Computed values

## (001)-oriented Sr2NbN3 surface in C2/c, #15, slab thickness = 18.7 Å
HSE06 results
electron affinity: 1.8 eV

## (110)-oriented Mg4Sc3Ag surface in P4/mmm, #123, slab thickness = 7.4 Å
HISS results
DOS near EF (about ±0.2 eV): 0.797 states/eV per atom

## (11-20)-oriented Sc4Zn3Al surface in R-3m, #166, slab thickness = 9.4 Å
HSE12 results
remark: doubtful: it includes the strain energy of another functional's geometry
surface energy σ: 1.5 J/m²

## Zr2InGa2 in P4/mbm
r2SCAN+SOC results
formation energy from the elements: -0.6 eV atom⁻¹

## CaSb2F12 in C2, #5, isolated sheet, 1-layer slab
r2SCAN+D3(BJ) results
electron affinity: 5.2 eV

## NbSnS3Se in P3m1, #156, phosphorus-on-sulfur substitution (site 6 of 6), 1/18 substitution
SevenNet-0 (machine-learned potential) results
remark: doubtful: it includes the strain energy of another functional's geometry
ΔE_sub: 0.7 eV

## (100)-oriented ScNbPt2Sn2 surface in Pmn2_1, #31, slab thickness = 4.4 Å
PBEsol results
surface energy σ: 1.7 J/m²

## (10-10)-oriented alpha-UO3 surface in P-3m1, #164, slab thickness = 13.0 Å
r2SCAN results
computed E_gap: 2.0 eV
lab value: UO3 (P-3m1): band gap = 2.26 eV (film, UV-vis spectroscopy)